PET-OMAD-S (machine-learned potential) predicts that La3Pt3InGaSn (Pm, No. 6) (-3% biaxial strain in the (100) plane) has a volume of 22.0 Å³ per atom.

DFT (PBEsol) predicts that intermetallic Co3CuAl3 (R3m, No. 160) (+3% uniaxial strain along [0001]) (remark: doubtful) has a volume of 12.5 Å³ per atom.

PET-OMat-S (machine-learned potential) gives Y5Ge3 (yttrium germanide) (P63/mcm, No. 193) (at 1.5 GPa) a volume of 24.7 Å³ per atom.

HSE06 hybrid DFT predicts that intermetallic MoIrCu2Al2 (Fmm2, No. 42) has a volume of 13.9 Å³ per atom.

vdW-DF2 gives intermetallic Sc2Ru4GaIn (P4/mmm, No. 123) a volume of 17.1 Å³ per atom.

DFT (PBEsol) gives intermetallic AuAg8 (I4/mmm, No. 139) (+0.5% biaxial strain in the (001) plane) a volume of 16.7 Å³ per atom.

DFT (PBEsol) gives CaLaGdCu6 (P6/mmm) a volume of 18.8 Å³ per atom.

When InSb (F-43m) is measured, the volume is 34.12 Å³/atom (diffraction). r2SCAN meta-GGA gives indium antimonide (Cmcm, No. 63) a volume of 28.8 Å³ per atom.